Simulation summary

[LDA] rocksalt MgO, +2% axial strain in the [111] direction: calculated bandgap = 4.50 eV [observed: unstrained MgO (Fm-3m): band gap 8.0 eV (probably optical gap)]
[AM05] defect chalcopyrite In2HgTe4 (I-4): calculated bandgap = 0.52 eV [observed: band gap 0.86 eV]
[GGA-PBEsol] Ag3Cd3AsP2 (P-6): calculated bandgap = 0.00 eV
[HSE06@PBE] Si2N2O (Cmc21), +3% biaxial strain in the (100) plane: calculated bandgap = 6.16 eV
[PW91] VNb3Ta2N6 (P3m1), ordered P3m1 structure with 10% unlike-atom pairs: calculated bandgap = 0.00 eV
[GW (G0W0@PBE)] MgB2H8 (P-3m1): calculated bandgap = 7.72 eV
[HSE06+D3(BJ)] Al2TiLaO6 (I-42m), external pressure of 1.5 GPa: calculated bandgap = 2.41 eV
[HSE06] Re2W2S3Se5 (P3m1): calculated bandgap = 0.00 eV
[r²SCAN] delafossite CuLaO2: calculated bandgap = 2.78 eV
[HSE06@PBE] GaInSSe (P3m1), (0001)-plane biaxial strain: +1.2%: calculated bandgap = 0.93 eV
[MS2] NbCoO4 (Cmmm), external pressure of 15 GPa: calculated bandgap = 0.00 eV
[HSE06@PBE] 3R-MoS2 (R3m), (0001)-plane biaxial strain: -1%: calculated bandgap = 1.26 eV